[DFT-LDA] ZnMg5O6 (space group No. 8), neutral O vacancy defect (site 5 of 6), 36-atom supercell, elemental reference states (remark: doubtful: it includes the strain energy of another functional's geometry): energy of formation = 6.1 eV
[DFT (PBEsol)] MgKAs(11-20) surface (space group No. 186), 8.9 Å thick film: ionization energy = 2.7 eV
[DFT (PBEsol)] Ni4ZrAs2(0 0 1) surface (space group No. 136), 5.6 Å thick film: workfunction = 4.5 eV
[r2SCAN meta-GGA] AlBAs2(11-20) surface (space group No. 160), 7.4 Å thick film: EA = 4.4 eV
[PET-OMat-S (machine-learned potential)] ordered Ta0.75Nb0.25 (space group No. 225), Li replacing Ta (next to 4 Nb and 4 Ta), 1 out of 24: ΔE_sub = 1.4 eV
[DFT (PBEsol)] cobalt diphosphide(0 0 1) surface (space group No. 14), 10.2 Å thick film: workfunction = 5.0 eV
[PBEsol+U] RhMnLiO4 (space group No. 74), neutral Mn antisite on the Rh site, supercell of 28 atoms: net μ_spin per cell = 16 Bohr magnetons, largest local magnetic moment (spin contribution) = 3.292 Bohr magnetons
[DFT (PBEsol)] SnHf2O6 (space group C222): volume = 24 Å³ per atom
[vdW-DF-C09] ordered Zr0.8Ti0.2C (space group No. 12), neutral Zr vacancy defect (site 1 of 2), supercell of 30 atoms: DOS within ~0.4 eV of E_F = 0.297 states/eV per atom
[GFN1-xTB (tight binding)] α-silicon nitride, O replacing N (site 4 of 4), 1 out of 16: calculated largest eigenvalue gap in the neighborhood of the Fermi level = 4.483 eV, calculated E_LUMO − E_HOMO = 0.000 eV [expt.: undoped Si3N4 (P31c): optical gap = 5.6 eV (powder, diffuse reflectance edge)]
[DFT (PBEsol)] WSSe, neutral S vacancy defect in a sheet, supercell of 36 atoms (remark: doubtful): ionization energy = 5.8 eV
[DFT (PBEsol)] Be2HgCdS4(11-20) surface (space group No. 156), 7.5 Å thick film: average nearest-neighbor distance ⟨d_NN⟩ = 2.200 Å, slab thickness between the outermost nuclei = 6.618 Å, shortest interatomic distance = 2.000 Å
[r2SCAN+D4] monoclinic sodium hydroxide(0 1 0) surface, 10.1 Å thick film: calculated direct gap E_g,dir = 3.385 eV
[r2SCAN+rVV10] mohite (dicopper tin trisulfide), (0 1 0) facet, 17.2 Å thick film: EA = 4.9 eV
[revPBE+D3(BJ)] ZnHgMg2O4(0 1 0) surface (space group No. 38), 8.0 Å thick film (remark: doubtful: it includes the strain energy of another functional's geometry): surface energy γ = 1.9 J/m2
[DFT (PBEsol)] Ga6As3PN2 (space group No. 1): directional harmonic mean hole mass ⟨1/m_h*⟩⁻¹ = 0.449 m₀, E_mix (ref. Ga3P2N and Ga3As2N, both Cmc21) = 2.842 meV/atom
[MACE-MPA-0 (machine-learned potential)] CdZnGeSiO6 (space group No. 7): formation energy per atom = -1.8 eV atom⁻¹
[DFT (PBEsol)] indium bismuthide(1 0 0) surface (space group No. 129), 14.7 Å thick film (remark: doubtful): DOS within ~0.2 eV of E_F = 0.475 states/eV per atom
[DFT-LDA] ordered Mg0.5Zn0.5O (space group No. 123), F replacing O (next to 4 Mg and 2 Zn), 1 out of 16 (remark: doubtful: it includes the strain energy of another functional's geometry): ΔE_sub = 1.3 eV
[DFT (PBEsol)] In5AlPNAs3Sb (space group No. 1) (remark: doubtful: it includes the strain energy of another functional's geometry): E_mix (ref. AlIn5P2As3Sb and AlIn5N2As3Sb, both P1) = 8.980 meV/atom
[rev-vdW-DF2] H5As3O10 (space group P-1), neutral H vacancy (site 1 of 3), 36-atom cell, from the pure elements: energy of formation = 3.1 eV
[r2SCAN+rVV10] BaSnZr2O6 (space group Pmm2), Al substituting for Sn, 1 in 4: calculated largest eigenvalue gap in the neighborhood of the Fermi level = 3.001 eV, calculated E_LUMO − E_HOMO = 0.000 eV
[PET-OMat-S (machine-learned potential)] TaBaS3(10-10) surface (space group No. 194), 11.7 Å thick film: surface energy γ = 0.2 J/m2
[LAK] W2MoC3 (space group P-6m2), neutral C vacancy (next to 3 Mo and 3 W), 24-atom cell: DOS within ~0.4 eV of E_F = 0.256 states/eV per atom
[DFT (PBEsol)] B2 ruthenium aluminide, neutral H interstitial defect, Ru-rich limit, 32-atom supercell: energy of formation = 0.2 eV
[DFT (PBEsol)] CoIr2 (space group C2/c): volume = 13 Å³ per atom
[DFT (PBE)] ordered HfTe1.5S1.5, neutral Hf vacancy defect (site 1 of 2) in a sheet, 32-atom supercell, elemental reference states: energy of formation = 4.1 eV
[r2SCAN+rVV10] Cu3Pd (space group No. 123), neutral Pd antisite on the Cu site (site 2 of 2), biaxially strained by -2% in the (001) plane, supercell of 32 atoms, palladium-rich (remark: doubtful: it includes the strain energy of another functional's geometry): energy of formation = 0.2 eV
[vdW-DF-C09] CuTi2(1 0 0) surface (space group No. 139), 4.3 Å thick film: DOS within ~0.2 eV of E_F = 1.587 states/eV per atom
[AM05] CuAuLi (space group No. 74), Al replacing Li, dopant: Al, 12.5%: DOS within ~0.4 eV of E_F = 0.315 states/eV per atom
[DFT (PBE)] BaAg2S2 (space group P-3m1), (11-20) surface, 8.6 Å film: ionization energy = 4.0 eV
[MACE-MPA-0 (machine-learned potential)] CuCoSi2(0 1 0) surface (space group No. 26), 16.9 Å thick film: surface energy γ = 1.4 J/m2